DFT results

Q: What does r2SCAN meta-GGA give for tetragonal AuFe3Pd4 (P4/mmm, #123)?
A: The average volume per atom is 14.4 Å^3/atom.

Task: estimate the r2SCAN meta-GGA result for rhombohedral F3In (R-3c, #167).
Answer: average volume per atom 14.8 Å^3/atom
As measured, F3In (R-3c) has a volume of 15.19 Å³/atom (diffraction).

Q: What does r2SCAN meta-GGA give for monoclinic CNiSr (C2/m, #12)?
A: The average volume per atom is 18.5 Å^3/atom.

Q: What does r2SCAN+rVV10 give for triclinic BiNbSbSe6 (P-1, #2)?
A: The average volume per atom is 26.4 Å^3/atom.